First-principles data

crystal, symmetry, case, method, result, experiment
Ga4P3As, R-3m, -, GGA-PBE, lattice constant a 7.861 Å; lattice constant c 19.50 Å, -
FeMn, Pm-3m, "Ni substituting for Mn, 12.5% Ni", GGA-PBEsol, lattice constant a 2.778 Å; mean distance from the doped site to its 8 nearest neighbours 2.419 Å; change in volume per atom 0.535 %, -
HfZrSeS5, -, 2D form, GGA-PBE, lattice constant a 3.660 Å; lattice constant b 5.145 Å; mean distance to the nearest neighbour 2.389 Å; height between the outermost atoms 6.141 Å; mean distance from S to its nearest neighbour 2.329 Å, -
Ge2N2O, Cmc21, -, GGA-PBEsol, lattice constant a 9.345 Å; lattice constant b 5.785 Å; lattice constant c 5.129 Å; density 4.534 g/cm³; mean distance to the nearest neighbour 1.791 Å; shortest distance between two atoms 1.768 Å, "a = 9.312, b = 5.755, c = 5.105 Å (time-of-flight neutron diffraction, on the paper's own axes)"